Computed values

AM05 gives face-centered cubic gold an average volume per atom of 17.2 A^3/atom. Experiment gives Au (Fm-3m) a volume of 16.88 Å³/atom (293 K, diffraction).